Simulation summary

When CsCl-type RuAl is calculated with r²SCAN, the average volume per atom is 13.3 A^3/atom. When it is measured, the volume is 13.39 Å³/atom (diffraction). We ran GGA-PBEsol on CaSnPbCl6 (space group P312, trigonal) (under biaxial strain of -1.2% in the (0001) plane) and found that its calculated bandgap energy is 2.85 eV. We ran r²SCAN on Ag2MnSi (space group Fm-3m, cubic) and found that its magnetization M is 1.09 μ_B/atom. When rock-salt MgSe is calculated with r²SCAN, the compression modulus is 67 GPa. Experimentally, it has a bulk modulus of 62.8 GPa (powder, energy-dispersive X-ray diffraction under pressure). When Rb5Cl4I (space group P4/mmm) is calculated with GGA-PBE, the C33 is 30.99 GPa and the C44 is 2.48 GPa. We ran HSE06 on Sc2O3 (space group R-3c, rhombohedral) and found that its calculated bandgap energy is 6.06 eV. Experiment gives Sc2O3 (Ia-3) a band gap of 5.7 eV. We ran PET-OMat-S (machine-learned potential) on NiFe (space group R-3m, rhombohedral) (under biaxial strain of +0.5% in the (0001) plane) and found that its energy difference ΔE with respect to the unstrained lattice is 0.591 meV per atom and its mean in-plane stress σ∥ (positive = tensile) is 1.668 GPa. When ZrTiS4 (space group P-3m1) is calculated with LDA, the C44 is 19.65 GPa and the Poisson's ratio νH in the Hill approximation is 0.197. When Gd2O2Se (space group P-3m1, trigonal) (+1.5% uniaxial deformation along [0001]) is calculated with WC, the largest local spin magnetic moment μ_spin is 6.892 μ_B. We ran rVV10 on a 2D sheet of MoTe2 and found that its average in-plane Young's modulus Y2D is 73.89 N/m. We ran GGA-PBEsol on BaPbZr2O6 (space group Pmm2, orthorhombic) and found that its calculated direct band gap is 3.542 eV. When cubic GeTe is calculated with SCAN (remark: doubtful: the gap is so narrow that the bands may be crossed or inverted), the calculated direct band gap is 0.081 eV. When Y4PSe3 (space group Pm-3m, cubic) (same cell size and shape as Y4PTe3) is calculated with GGA-PBE, the avg. NN distance rNN is 3.027 Å and the average distance from the Se site to its 6 nearest neighbors is 3.027 Å. When ilmenite CdTiO3 (space group R-3, rhombohedral) is calculated with LDA, the calculated direct band gap is 3.118 eV. Measurements on CdTiO3 (R-3) find a band gap of 3.98 eV (film, 125.07 nm, UV-Vis transmission). We ran PET-MAD-S 1.6+D3(BJ) (machine-learned potential) on Cd3Hg2S3Se2 (space group R3m, rhombohedral) and found that its C44 is 11.56 GPa, its Poisson's ratio νH in the Hill approximation is 0.392, its longitudinal acoustic velocity (polycrystalline average) is 3.438 km/s, its vt (polycrystal) is 1.451 km/s and its Debye temperature from elastic wave velocities is 163.6 K. We ran BLYP on Sn2GeSeTe2 (space group P-3m1, trigonal) and found that its C33 is 63.00 GPa, its C44 is 35.23 GPa, its Poisson's ratio νH in the Hill approximation is 0.210, its longitudinal acoustic velocity (polycrystalline average) is 3.618 km/s, its vt (polycrystal) is 2.193 km/s and its Debye temperature from elastic wave velocities is 227.3 K. When Pb2RuNbO6 (space group P4/mmm, tetragonal) is calculated with SCAN (remark: doubtful: it includes the strain energy of another functional's geometry), the formation enthalpy is -1.73 eV atom⁻¹. When Ni2In3 (space group P-3m1, trigonal) (under biaxial strain of -2% in the (0001) plane) is calculated with GGA-PBE, the lattice strain Δd/d0 of the (0001) planes is 1.289 %. When a 2D sheet of ZrSnSe4 (-0.5% uniaxial strain along the shortest lattice vector) is calculated with WC, the calculated bandgap energy is 0.00 eV. When RbKCo2F8 (space group Pmmn) is calculated with PBE+U, the lattice constant a is 7.756 Å, the lattice parameter b is 7.764 Å and the c lattice constant is 6.095 Å. When cubic ZrN is calculated with GGA-PBEsol, the average volume per atom is 11.7 A^3/atom. As measured, ZrN (Fm-3m) has a volume of 11.99 Å³/atom (diffraction). When Hg5S2Se2Te (space group I-4m2, tetragonal) (Imm2 atomic arrangement with 57% mixed pairs) is calculated with HSE06 (remark: doubtful: it includes the strain energy of another functional's geometry), the energy difference ΔE with respect to the Imm2 arrangement having 29% dissimilar-atom pairs is -1.312 meV per atom. When double perovskite Ba2FeWO6 (space group Fm-3m, cubic) is calculated with GGA-PBEsol, the calculated bandgap energy is 0.00 eV. When LaYAl2O6 (space group R32, rhombohedral) (-1% uniaxial deformation along [0001]) is calculated with GGA-PBE, the energy difference ΔE with respect to the unstrained lattice is 1.166 meV per atom and the uniaxial stress (tension positive) is -3.349 GPa.